compound & symmetry & system & functional & remark & top optical phonon [cm-1] & measured \\
\hline
L12 PtPd$_3$ & - & biaxially strained by -2% in the (001) plane & LDA & without LO-TO splitting & 248 & - \\
monoclinic Ag$_2$N$_2$C$_2$SO & Pm, no. 6 & - & rVV10 & without LO-TO splitting & 2139 & - \\
B2 CoFe & Pm-3m, no. 221 & ε$_{biax}$ = +2.4% in the (110) plane, all other strains zero & PBEsol & without LO-TO splitting & 242 & - \\
tetragonal TiRhCo$_2$ & I4/mmm, no. 139 & under 4.5 GPa pressure & r2SCAN & without LO-TO splitting & 268 & - \\
HfPtPd2 & P4/mmm & - & vdW-DF2 & without LO-TO splitting & 172 & - \\
CaZn3Al4 & P4/mmm & - & PET-MAD-S 1.6 (machine-learned potential) & without LO-TO splitting & 291 & - \\
CuCNSe & R3m & - & PET-OMat-S+D3(BJ) (machine-learned potential) & without LO-TO splitting & 2184 & - \\
trigonal W$_2$MoGeC$_4$ & P3m1, no. 156 & ε$_{biax}$ = +1% in the (11-20) plane, all other strains zero & r2SCAN & without LO-TO splitting & 701 & - \\
hexagonal Pd$_6$InSb & P-6m2, no. 187 & - & PET-OMat-S (machine-learned potential) & without LO-TO splitting & 199 & - \\
BaCaF2 & R-3m & - & PBEsol & without LO-TO splitting & 310 & - \\
trigonal In$_7$Sn$_2$ & P-31m, no. 162 & biaxially strained by +1.6% in the (11-20) plane & PET-OMat-S (machine-learned potential) & without LO-TO splitting & 87 & - \\
tetragonal RbMgP & P4/nmm, no. 129 & - & r2SCAN & without LO-TO splitting & 341 & - \\
tetragonal Sc$_3$Ni$_2$Zn & P4/mmm, no. 123 & - & PBEsol & without LO-TO splitting & 271 & - \\
D022 VPt$_3$ & - & +0.75% uniaxial strain parallel to [110] & PET-OMat-S (machine-learned potential) & without LO-TO splitting & 175 & - \\
hexagonal molybdenum mononitride & P6$_3$/mmc, no. 194 & biaxially strained by -2.4% in the (11-20) plane & r2SCAN & without LO-TO splitting & 649 & - \\
Mn2CoGe & F-43m & -2% biaxial strain in the (001) plane & PET-OMat-S (machine-learned potential) & without LO-TO splitting & 268 & - \\
monoclinic MgPb$_2$SnTe$_4$ & C2/m, no. 12 & under 3 GPa pressure & r2SCAN & without LO-TO splitting & 193 & - \\
trigonal Co$_2$AgAl & P3m1, no. 156 & - & HSE06 & doubtful: the run may have ended in a false, metastable or unconverged electronic or spin state; without LO-TO splitting & 305 & - \\
trigonal ordered Cd$_{0.75}$Hg$_{0.25}$S$_{0.25}$Te$_{0.75}$ & P3m1, no. 156 & -1.5% uniaxial deformation along [11-20], cell otherwise fixed & r2SCAN & without LO-TO splitting & 268 & - \\
tetragonal ordered Zn$_{0.2}$Cd$_{0.8}$Se & I-4, no. 82 & - & HSE06 & without LO-TO splitting & 198 & - \\
Zr3SiO & Cmcm & - & HSE06 & without LO-TO splitting & 450 & - \\
tetragonal CSi$_9$ & I-4, no. 82 & - & r2SCAN & without LO-TO splitting & 688 & - \\
orthorhombic Si$_4$CGe$_3$ & Amm2, no. 38 & - & PBEsol & without LO-TO splitting & 641 & - \\
cubic MgYPdCu & F-43m, no. 216 & - & PBEsol & without LO-TO splitting & 236 & - \\
rocksalt indium monotelluride & - & [001]–[110] shear strain: +3% & r2SCAN & without LO-TO splitting & 83 & - \\
YAlI4 & C2/m & on the lattice of YGaI4 & rVV10 & without LO-TO splitting & 189 & - \\
rhombohedral ordered GeS$_{0.5}$Te$_{0.5}$ & R3m, no. 160 & under 2 GPa pressure & LDA & without LO-TO splitting & 205 & - \\
LaAuAs & P63/mmc & - & r2SCAN & without LO-TO splitting & 190 & - \\
monoclinic Ba$_2$PbSnSe$_3$S & Pm, no. 6 & +2% uniaxial deformation along [001], cell otherwise fixed & PET-OMat-S (machine-learned potential) & without LO-TO splitting & 182 & - \\
tetragonal HgSnN$_2$ & I-42d, no. 122 & - & optB88-vdW & without LO-TO splitting & 599 & - \\
tetragonal bismuth vanadate & I4$_1$/a, no. 88 & at the lattice parameters of InVO$_4$ & CAM-B3LYP & without LO-TO splitting & 958 & unstrained BiVO4 (monoclinic, C2/c): highest zone-centre phonon 825 cm⁻¹ (powder, Raman spectroscopy) \\
rhombohedral ordered Sn$_{0.5}$Ge$_{0.5}$Se$_{0.5}$Te$_{0.5}$ & R3m, no. 160 & - & BEEF-vdW & without LO-TO splitting & 171 & - \\